First-principles data

Ga2Al3P2As3 (space group Cm) was studied in SCAN, where its calculated minimum direct energy gap equals 2.127 eV.
A sheet of SnSSe (space group P-3m1) (2 layers) was studied in HSE06@PBE, where its calculated minimum direct energy gap equals 1.873 eV.
An atomically thin sheet of indium(III) sulfide (In2S3) (space group R-3m) (1-layer) was studied in HSE, where its calculated minimum direct energy gap equals 2.110 eV. In the lab, bulk In2S3 (β, I41/amd) shows a smallest direct gap of 2.03 eV (300 K, optical).
Within GGA-PBEsol, the (100) α-PbO2-type germania surface (6.5 Å thick film) is found to have a calculated minimum direct energy gap of 2.096 eV. When bulk GeO2 (rutile, P42/mnm) is measured, the band gap is 4.68 eV.
Within optB88-vdW, an atomically thin sheet of SnBiSbTe4 (space group R3m) (2-layer stack) is found to have a calculated minimum direct energy gap of 0.523 eV.
PbSnI4 (space group P2/m) was studied in HSE06@PBE, where its calculated minimum direct energy gap equals 2.466 eV.
Within PBE0@PBE, an atomically thin sheet of arsenic tritelluride (As2Te3) (space group C2/m) (3-layer stack) is found to have a calculated minimum direct energy gap of 1.412 eV. Experiment gives bulk As2Te3 (C2/m) a band gap of 1.0 eV (298 K).
An atomically thin sheet of γ-gallium(II) selenide (2-layer stack) was studied in HSE06@PBE, where its calculated minimum direct energy gap equals 2.279 eV. Measurements on GaSe (R3m) find a band gap of 2.3 eV (film, doped, 3 layers, 77 K, Scanning tunnelling spectroscopy).
the (100) CsLiTeO4 surface (space group I-4) (9.1 Å thick film) was studied in HSE06@PBE, where its calculated minimum direct energy gap equals 4.477 eV.
Within HSE, the (11-20) GaAlPSb surface (space group P3m1) (16.4 Å thick film) is found to have a calculated minimum direct energy gap of 1.096 eV.
An atomically thin sheet of 2H-tin(IV) sulfide (space group P-3m1) (2-layer stack) was studied in HSE06@PBE, where its calculated minimum direct energy gap equals 2.537 eV. Experiment gives bulk SnS2 (P-3m1) a smallest direct gap of 2.88 eV (optical measurement).
Within BLYP, the (11-20) PbCdSSe surface (space group R3m) (6.3 Å thick film) is found to have a calculated minimum direct energy gap of 1.630 eV.
Within LDA, the (11-20) face of zinc tin arsenide (ZnSnAs2) (space group P3m1) (4.2 Å thick film) is found to have a calculated minimum direct energy gap of 1.453 eV. Measurements on bulk ZnSnAs2 (I-42d) find a band gap of 0.7 eV (polycrystal, thermal gap from Arrhenius slope of high-temperature conductivity).
the (100) In3PAsSb surface (space group Imm2) (6.5 Å thick film) was studied in HSE, where its calculated minimum direct energy gap equals 1.298 eV.
the (11-20) TlBiSeTe surface (space group R3m) (6.5 Å thick film) was studied in GGA-PBE, where its calculated minimum direct energy gap equals 0.587 eV.
Within revPBE+D3(BJ), the (0001) corundum-type indium(III) oxide surface (space group R-3c) (14.6 Å thick film) is found to have a calculated minimum direct energy gap of 1.316 eV. In the lab, bulk In2O3 (cubic bixbyite, Ia-3) shows a band gap of 2.9 eV.
the (11-20) InGaMgO4 surface (space group R3m) (8.4 Å thick film) was studied in GGA-PBEsol, where its calculated minimum direct energy gap equals 1.791 eV.
Within vdW-DF-C09, WMoO6 (space group Pm) is found to have a calculated minimum direct energy gap of 2.142 eV.
Within r²SCAN, the (110) HfSi2C3 surface (space group Cmc21) (14.9 Å thick film) is found to have a calculated minimum direct energy gap of 0.668 eV.
An atomically thin sheet of HfZr2Se6 (space group R-3) (2-layer stack) was studied in LDA, where its calculated minimum direct energy gap equals 1.063 eV.
the (001) MgHf2O5 surface (space group Cmcm) (10.4 Å thick film) was studied in r²SCAN, where its calculated minimum direct energy gap equals 4.377 eV.
the (11-20) Al5P2As3 surface (space group R3m) (6.0 Å thick film) was studied in vdW-DF2, where its calculated minimum direct energy gap equals 0.597 eV.
Within GGA-PBEsol, the (11-20) GeSiC2 surface (space group R3m) (6.3 Å layer with hydrogen surface passivation) is found to have a calculated minimum direct energy gap of 2.458 eV.
TaReS4 (space group Pm) was studied in optB86b-vdW, where its calculated minimum direct energy gap equals 1.375 eV.
Within HSE06@PBE, InAlS3 (space group Cm) is found to have a calculated minimum direct energy gap of 2.773 eV.
Within HSE, WMoTe4 (space group Cm) is found to have a calculated minimum direct energy gap of 1.435 eV.
An atomically thin sheet of lithium hydroxide (LiOH) (space group P4/nmm) (2-layer stack) was studied in LDA, where its calculated minimum direct energy gap equals 3.881 eV.
Ga2SeS (space group P63mc) was studied in HSE06@PBE, where its calculated minimum direct energy gap equals 1.934 eV.
the (100) LiSbTe2 surface (space group P-421m) (7.3 Å thick film) was studied in rev-vdW-DF2, where its calculated minimum direct energy gap equals 0.965 eV.
A (0001)-oriented film of silicon nitride (Si3N4) (~7 Å thick) was studied in revTPSS, where its calculated minimum direct energy gap equals 2.070 eV.
the (100) SnGe surface (space group Pmma) (10.8 Å layer with hydrogen surface passivation) was studied in GGA-PBEsol, where its calculated minimum direct energy gap equals 0.537 eV.
Within HSE06@PBE, the (110) surface of In2PAs (space group I-42d) (8.4 Å film) is found to have a calculated minimum direct energy gap of 1.650 eV.